PET-OMAD-S (machine-learned potential) predicts that CdSeTe₃Zn₃ in Amm2, #38 (biaxially strained by +0.5% in the (010) plane) has a strain energy per atom of 0.357 meV atom⁻¹ and a mean in-plane stress (negative in compression) of 0.421 GPa.
optB88-vdW gives ClO₆Rb₂Sc in Fm3̄m, #225 a heat of formation of -1.11 eV per atom.
HSE06 gives IrRh₂S₆Te₃ in C2/m, #12 a calculated band-gap energy of 0.00 eV.
PBEsol gives WPtCd intermetallic in P4/nmm, #129 (biaxially strained by -3% in the (001) plane) a frequency of the lowest Γ-point optical mode (negative values denote imaginary frequencies) of 35.25 cm⁻¹.
r2SCAN predicts that Al₂InP₂Sb in Cm, #8 (uniaxially strained by +2.4% along [100]) has a lattice parameter a of 13.92 angstrom, a b-axis lattice constant of 4.120 angstrom, a lattice parameter c of 5.826 angstrom, a crystallographic density D_x of 3.879 g/cm³, an avg. NN distance r_NN of 2.462 angstrom and a shortest Sb–neighbor distance in the first coordination shell of 2.627 angstrom.
HSE06+D3(BJ) gives tetradymite-type Sb₂SeTe₂ (P = 2 GPa) a V/N of 27.5 Å^3/atom. Experiment gives Sb2SeTe2 (R-3m) at ambient pressure a volume of 30.32 Å³/atom (302 K, diffraction).
HSE12 gives NbRh₂Hg intermetallic in I4/mmm, #139 (biaxially strained by +2% in the (001) plane) a calculated band-gap energy of 0.00 eV.
PBEsol predicts that MgSc₂Zr intermetallic in P4/mmm, #123 has an average DOS within approximately ±0.2 eV of the Fermi level of 1.149 states/eV per atom, an average v_F of 2.224 10⁵ m/s, a Hill-averaged shear modulus G_H of 31.44 GPa, a VRH Young's modulus of 80.09 GPa, an elastic stiffness c11 of 105.9 GPa and an elastic stiffness c12 of 27.44 GPa.